According to DFT (r2SCAN), a vanadium dopant on a silicon site (site 1 of 3) in hexagonal SiGe (P63mc) (1 in every 18 substituted) has a lattice constant a of 3.910 Å, a unit cell dimension c of 19.50 Å, a mean dopant–neighbour distance over the 4 closest atoms of 2.462 Å and a change in cell volume per atom of 1.000 %.
According to DFT (r2SCAN), orthorhombic Hf2ZrIrAu2Al3 (Amm2) has a lattice constant a of 4.114 Å, a lattice parameter b of 11.68 Å and a unit cell dimension c of 6.700 Å.
According to DFT (r2SCAN), a bismuth dopant on a tin site in hexagonal intermetallic YRh3Sn2 (P6mm) (1 in every 12 substituted) has a lattice constant a of 5.688 Å, a unit cell dimension c of 4.234 Å, a mean dopant–neighbour distance over the 6 closest atoms of 2.708 Å and a change in cell volume per atom of 0.643 %.
According to hybrid DFT (HSE06), cubic potassium sodium rhodium fluoride (K2NaRhF6) (Fm-3m) has a lattice constant a of 8.404 Å, a ρ of 3.559 g/cc, a nearest-neighbor distance averaged over all atoms of 2.197 Å and a shortest nearest-neighbor distance of 1.970 Å. Experimentally, it has a = 8.362 Å (diffraction) and a density of 3.57 g/cm³ (elpasolite, powder).
According to DFT (r2SCAN), YWN2 (Pnma) has a lattice constant a of 5.714 Å, a lattice parameter b of 3.190 Å, a unit cell dimension c of 10.50 Å, a ρ of 10.44 g/cc, a nearest-neighbor distance averaged over all atoms of 2.168 Å and a shortest nearest-neighbor distance of 2.103 Å.
According to DFT-PBEsol, monoclinic Hf2Sn2Ge4SO15 (Cm) (near configuration) has a lattice constant a of 9.433 Å, a lattice parameter b of 12.56 Å, a unit cell dimension c of 10.39 Å and a shortest S···S pair distance d_min of 2.889 Å.
At the DFT (r2SCAN) level, Ge substituting for P (site 2 of 3) in Al5P3AsSb (R3m) (1 in 12) shows a lattice constant a of 3.988 Å, a unit cell dimension c of 49.54 Å, a mean dopant–neighbour distance over the 4 closest atoms of 2.424 Å and a change in cell volume per atom of 0.492 %.
According to DFT-PBEsol, V substituting for Mo in MoCo2Ni (I-4m2) (1 in 9) has a lattice constant a of 3.524 Å, a unit cell dimension c of 7.239 Å, a mean dopant–neighbour distance over the 12 closest atoms of 2.492 Å and a change in cell volume per atom of -0.560 %.
At the DFT (r2SCAN) level, Cu substituting for Cd in MgCdZn2O4 (I-4) (1 in 5) shows a lattice constant a of 4.705 Å, a unit cell dimension c of 9.070 Å, a mean dopant–neighbour distance over the 4 closest atoms of 1.982 Å and a change in cell volume per atom of -1.870 %.
According to DFT (r2SCAN), beta-TiCu3 has a lattice constant a of 4.270 Å, a lattice parameter b of 5.387 Å, a unit cell dimension c of 4.382 Å, a ρ of 7.858 g/cc, a nearest-neighbor distance averaged over all atoms of 2.517 Å and a shortest nearest-neighbor distance of 2.504 Å.
At the DFT (r2SCAN) level, BaFe2Si2 (I4/mmm) shows a lattice constant a of 4.070 Å, a unit cell dimension c of 11.53 Å, a ρ of 5.310 g/cc, a nearest-neighbor distance averaged over all atoms of 2.481 Å and a shortest nearest-neighbor distance of 2.228 Å.
According to DFT (r2SCAN), a zirconium dopant on a zinc site in ilmenite-type zinc metastannate (1 in every 8 substituted) has a lattice constant a of 5.350 Å, a unit cell dimension c of 14.32 Å, a mean dopant–neighbour distance over the 6 closest atoms of 2.108 Å and a change in cell volume per atom of 3.806 %.
At the DFT (r2SCAN) level, tetragonal barium platinum arsenide (BaPt2As) (I-42d) shows a lattice constant a of 5.231 Å, a unit cell dimension c of 16.17 Å, a ρ of 9.045 g/cc, a nearest-neighbor distance averaged over all atoms of 2.678 Å and a shortest nearest-neighbor distance of 2.409 Å.
According to DFT (r2SCAN), rhombohedral intermetallic Ta6Al7 (R-3m) has a lattice constant a of 5.114 Å, a unit cell dimension c of 27.65 Å, a ρ of 10.14 g/cc, a nearest-neighbor distance averaged over all atoms of 2.633 Å and an avg. distance from Ta to its 8 NNs of 2.887 Å.
At the HSE06+D3 level, CdI2 (C2/m) shows a lattice constant a of 4.276 Å, a unit cell dimension c of 42.34 Å, a ρ of 5.443 g/cc, a nearest-neighbor distance averaged over all atoms of 3.001 Å and an avg. distance from I to its 3 NNs of 3.001 Å. When CdI2 (α, hexagonal) is measured, the density is 5.67 g/cm³ (303 K).
According to r2SCAN+rVV10, a lead dopant on a tin site in monoclinic SnGe3SeTe3 (Pm) (1 in every 4 substituted) has a lattice constant a of 4.750 Å, a lattice parameter b of 4.107 Å, a unit cell dimension c of 11.55 Å, a mean dopant–neighbour distance over the 3 closest atoms of 3.067 Å and a change in cell volume per atom of 0.222 %.